{"compound": "Na₃HF₂", "space_group": "No. 71", "system": "+1.6% [001] uniaxial strain", "method": "r2SCAN meta-GGA", "remark": "without LO-TO splitting", "ω_max(Γ) [cm-1]": 848}
{"compound": "CaAgSeBr", "space_group": "R-3m", "method": "HSE06+D3", "cell volume per atom [Å^3/atom]": 26.8}
{"compound": "zinc-blende BeS", "system": "under biaxial strain of +1% in the (110) plane", "method": "r2SCAN meta-GGA", "cell volume per atom [Å^3/atom]": 14.7}
{"compound": "TiAuGa₂ intermetallic", "space_group": "No. 123", "system": "using the TiAuAl₂ cell parameters", "method": "HSE06 hybrid DFT", "remark": "without LO-TO splitting", "ω_max(Γ) [cm-1]": 260}
{"compound": "Hf₂S (hafnium sulfide)", "space_group": "No. 194", "system": "under biaxial strain of -0.75% in the (0001) plane", "method": "DFT (PBEsol)", "lowest zone-center optical phonon frequency (negative if imaginary) [cm-1]": 74.35}
{"compound": "In2AlGaP3As", "space_group": "Cm", "method": "DFT (PBEsol)", "remark": "doubtful", "static dielectric constant κ": 13.5}
{"compound": "HgTe", "space_group": "F-43m", "system": "at 8 GPa", "method": "DFT-LDA", "cell volume per atom [Å^3/atom]": 29.7, "measured": "HgTe (F-43m) at ambient pressure: volume 33.85 Å³/atom (diffraction)"}
{"compound": "BaOsO3", "space_group": "Pm-3m", "system": "at 12 GPa", "method": "BEEF-vdW", "cell volume per atom [Å^3/atom]": 12.7}